First-principles data

Measurements on Ni2SiO4 (Fd-3m) find a density of 5.35 g/cm³ (spinel).
Q: What does HSE06 give for γ-dinickel orthosilicate?
A: The calculated least direct gap is 4.98 eV, the density is 5.34 g/cm³ and the energy above competing phases is 17 meV/atom.

Task: estimate the HSE06 result for praseodymium zirconate pyrochlore (remark: 4f levels left out).
Answer: calculated least direct gap 5.32 eV

Q: What does HSE06 give for IrS₄ in No. 12?
A: The calculated least direct gap is 2.12 eV.

When BaAl2O(BO3)2 (R32) is measured, the optical gap is 6.19 eV.
Q: What does HSE06 give for BaAl2O(BO3)2 in R32?
A: The calculated least direct gap is 6.42 eV, the density is 3.02 g/cm³ and the energy above competing phases is 2 meV/atom.